Simulation summary

Task: estimate the HSE06 result for Ba2AlTaO6 in P4/mmm.
Answer: calculated smallest direct gap 2.616 eV

Q: What does r2SCAN+D4 give for ordered Cs0.5K0.5H in R3m?
A: The static dielectric constant is 7.4.

Task: estimate the rVV10 result for MgSn3O4 in Pmm2.
Answer: bulk modulus 32 GPa

Task: estimate the r2SCAN result for Zr2Ga in I4/mcm.
Answer: calculated band gap 0.00 eV
Measurements on Zr2Ga (I4/mcm) find a band gap of 0 eV (C16, a metal, no gap).

Task: estimate the PBEsol result for ordered In0.5Al0.5Te in Pnma.
Answer: bulk modulus 20 GPa

Q: What does HSE06 give for Na2SnGeI6 in R3?
A: The bulk modulus is 5 GPa.

Task: estimate the r2SCAN result for Ti5Mo3 in P4/mmm.
Answer: volume 16.3 Å³/atom

Task: estimate the mBJ result for ordered Mg0.5Cd0.5O in R3m.
Answer: calculated smallest direct gap 2.400 eV

Task: estimate the r2SCAN result for NbMo7 in Im-3m.
Answer: electron-phonon coupling constant λ 0.332 and electrons' mean free path at 300 K 15.86 nm

Task: estimate the PBEsol result for ordered Sn0.25Si0.75 in Fmm2 (remark: without LO-TO splitting).
Answer: highest zone-center phonon 474 cm-1

Q: What does PBEsol give for antiperovskite Sc3InN in Pm-3m?
A: The volume is 17.2 Å³/atom.
In experiments on it, the volume is 17.60 Å³/atom (diffraction).

Q: What does M06-SX give for CaO in P63/mmc?
A: The volume is 16.8 Å³/atom.
Experiment gives CaO (Fm-3m) a volume of 13.92 Å³/atom (298 K, diffraction).

Task: estimate the BEEF-vdW result for Zr3Co4Zn in R-3m.
Answer: magnetic moment 0.28 μB/atom

Task: estimate the PET-MAD-S 1.6 (machine-learned potential) result for HfZr3C2N2 in Pmmm.
Answer: volume 12.5 Å³/atom

Task: estimate the r2SCAN+D3(BJ) result for CB4Cl6O in R3m (under an applied pressure of 4.5 GPa).
Answer: calculated band gap 4.29 eV

Task: estimate the r2SCAN result for B4PAs2Sb in R3m ((11-20) plane strained biaxially by +1%).
Answer: volume 14.5 Å³/atom

Task: estimate the optPBE-vdW result for Zr3SeS5 in R3.
Answer: formation energy -1.68 eV/atom

Task: estimate the r2SCAN result for B3 BeSe ((111) plane strained biaxially by +2.4%).
Answer: volume 17.9 Å³/atom

Q: What does PBEsol give for Ga3SbAs2 in I-4m2 (remark: without LO-TO splitting)?
A: The highest zone-center phonon is 249 cm-1.

Q: What does r2SCAN give for InScGaY2N5 in Cm (remark: without LO-TO splitting)?
A: The highest zone-center phonon is 630 cm-1.

Q: What does PBEsol give for A15 V3Ir (+2.25% [001]/[110] shear strain)?
A: The calculated band gap is 0.00 eV.
When unstrained V3Ir (A15, Pm-3n) is measured, the band gap is 0 eV (a metal, no gap).

Task: estimate the PBEsol result for PtHgS2 in P3m1 (remark: doubtful).
Answer: lattice constant c 8.419 Å

Task: estimate the rVV10 result for SnAs in C2/m.
Answer: highest zone-centre vibration of the computed cell 210.8 cm⁻¹

Q: What does r2SCAN give for Cs4AuCuAs2 in C2/m (-0.75% uniaxial strain parallel to [100]) (remark: without LO-TO splitting)?
A: The highest zone-center phonon is 264 cm-1.